We ran PBE on trigonal BAl2NP2 (P3m1) (remark: doubtful) and found that its C44 is 51.01 GPa, its ν_VRH is 0.248, its Vickers hardness predicted by an empirical model is 9.969 GPa, its longitudinal sound speed in the polycrystalline material is 8.530 km/s, its isotropic aggregate VS is 4.939 km/s and its elastic-constant Debye temperature TD is 671.0 K. When monoclinic TiTa2NbC4 (Cm) (-3% (010) biaxial strain) is calculated with PBE, the near-Fermi-level density of states (DOS, window half-width ≈ 0.2 eV) is 0.306 states/eV per atom, the strain-induced change in total energy is 42.45 meV per atom and the average in-plane normal stress (+ tensile, − compressive) is -21.55 GPa. We ran PBEsol on alumotantite (AlTaO4) (+1% (010) biaxial strain) and found that its strain-induced change in total energy is 2.560 meV per atom and its average in-plane normal stress (+ tensile, − compressive) is 4.384 GPa. When TiHfCN (P4/mmm) (+2% biaxial strain in the (001) plane, other dimensions held) is calculated with MS2, the calculated E_gap is 0.00 eV. We ran PET-OMat-S (machine-learned potential) on hexagonal YRu3SnSi (P-6m2) (+1.2% (0001) biaxial strain) and found that its mean atomic volume is 18.3 Å³/atom. When rhombohedral ZrTi3MoN5 (R3m) is calculated with PET-OMat-S (machine-learned potential), the polycrystalline shear modulus in the Voigt-Reuss-Hill approximation is 125.9 GPa, the Hill-averaged Young's modulus is 326.7 GPa, the C11 is 414.9 GPa, the C12 is 167.2 GPa, the C13 is 214.7 GPa and the C33 is 396.8 GPa. When rhombohedral ordered GaSe0.5S0.5 (R3m) (P = 4.5 GPa) is calculated with PET-OMat-S+D3(BJ) (machine-learned potential), the mean atomic volume is 20.7 Å³/atom. We ran rev-vdW-DF2 on rhombohedral SnBi2P2I2 (R3m) (P = 3 GPa) and found that its near-Fermi-level density of states (DOS, window half-width ≈ 0.2 eV) is 0.519 states/eV per atom. In the lab, unstrained GaPO4 (C2221) shows a volume of 13.89 Å³/atom (diffraction). We ran SevenNet-0 (machine-learned potential) on GaPO4 (C2221) (+1.6% uniaxial strain along [010]) and found that its mean atomic volume is 15.2 Å³/atom. When ScGaAl2N4 (Pm) (+5.4% shear strain between [001] and [010]) is calculated with PBE (remark: doubtful), the directionally averaged hole effective mass (harmonic mean) is 2.551 m_e. We ran PBEsol on a sheet of NiO8Cl2 (-0.5% biaxial strain in its plane) and found that its E_vac − E_CBM is 6.26 eV. When GdFeO3-type SrRuO3 (under biaxial strain of +2.4% in the (100) plane, other dimensions fixed) is calculated with TPSS (remark: doubtful), the near-Fermi-level density of states (DOS, window half-width ≈ 0.4 eV) is 0.884 states/eV per atom. We ran PBE on orthorhombic Li2HOI (Pnma) (sheared by +1.8% between the [100] and [010] axes) and found that its ⟨dNN⟩ is 1.711 Å, its min. H–1NN distance is 0.981 Å and its maximum distance from H to its first-shell neighbors is 0.981 Å. When CaCdF4 (Cmmm) is calculated with PBE (remark: doubtful; without LO-TO splitting), the maximum zone-center phonon frequency (no LO-TO splitting) is 445 1/cm. When WMoRu6 (P-6m2) (+2% biaxial strain in the (0001) plane) is calculated with r2SCAN+rVV10, the near-Fermi-level density of states (DOS, window half-width ≈ 0.2 eV) is 1.012 states/eV per atom. Experiment gives Nb (Im-3m) a bulk modulus of 170.7 GPa (bcc, 298 K). We ran LDA on Nb and found that its bulk elastic modulus is 193 GPa. When orthorhombic AuGaSTe (Aem2) is calculated with PBEsol, the mean atomic volume is 25.3 Å³/atom. When cubic LaIn3 (Pm-3m) is calculated with r2SCAN, the softest optical mode frequency at q = 0 (negative if unstable) is 68.06 1/cm. As measured, unstrained CdSe (zincblende, F-43m) has a zone-centre TO phonon of 169 cm⁻¹ (300 K). When cubic CdSe (F-43m) (under biaxial strain of +2% in the (001) plane, other dimensions fixed) is calculated with MACE-MPA-0 (machine-learned potential) (remark: without LO-TO splitting), the maximum zone-center phonon frequency (no LO-TO splitting) is 137 1/cm. We ran r2SCAN on Y2MnFeO6 (P-6m2) (at 8 GPa) (remark: not the ground state; doubtful) and found that its near-Fermi-level density of states (DOS, window half-width ≈ 0.2 eV) is 0.141 states/eV per atom and its spin polarization near EF is 26.73 %. When rhombohedral Mn3SnO (R-3m) is calculated with LDA, the magnetic moment per atom is 0.00 μB per atom. When Fe6PtNi (P4/mmm) (-1% biaxial strain in the (001) plane) is calculated with PET-OMat-S (machine-learned potential) (remark: doubtful: it relaxed to a cell whose proportions differ from the given one's by over 8%), the strain-induced change in total energy is 0.617 meV per atom and the average in-plane normal stress (+ tensile, − compressive) is -0.801 GPa. We ran HSE06@PBE on orthorhombic ordered Mg0.5Zn0.5F2 (Cmmm) (sheared by +1.5% between the [010] and [001] axes) and found that its calculated E_gap is 7.31 eV. When Pb7S6Se (C2/m) (-1% uniaxial strain along [001]) is calculated with PBE, the average electron effective mass is 0.15 m_e. We ran revPBE on tetragonal NaGaF4 (I-4m2) and found that its calculated lowest direct bandgap is 4.425 eV. We ran HSE06@PBE on monoclinic Bi4PO4I (C2/m) and found that its calculated lowest direct bandgap is 0.838 eV. When tetragonal ZnCdCuO3 (P4mm) is calculated with LDA (remark: doubtful: it includes the strain energy of another functional's geometry), the ΔEf is -0.81 eV/atom. We ran PBEsol+D3 on trigonal Ga3P2As (P3m1) and found that its C13 is 43.59 GPa, its C33 is 166.6 GPa and its C44 is 41.64 GPa. We ran r2SCAN on monoclinic Pb7GeO8 (Cm) (remark: doubtful: it includes the strain energy of another functional's geometry) and found that its ΔEf is -1.21 eV/atom. We ran PET-MAD-S 1.6+D3(BJ) (machine-learned potential) on HgGa2S4 (Ama2) and found that its ΔEf is -0.71 eV/atom. We ran r2SCAN on hexagonal TaC (P63/mmc) and found that its near-Fermi-level density of states (DOS, window half-width ≈ 0.2 eV) is 0.423 states/eV per atom. When rhombohedral AlGaMgSe4 (R3m) is calculated with r2SCAN, the mean atomic volume is 23.9 Å³/atom.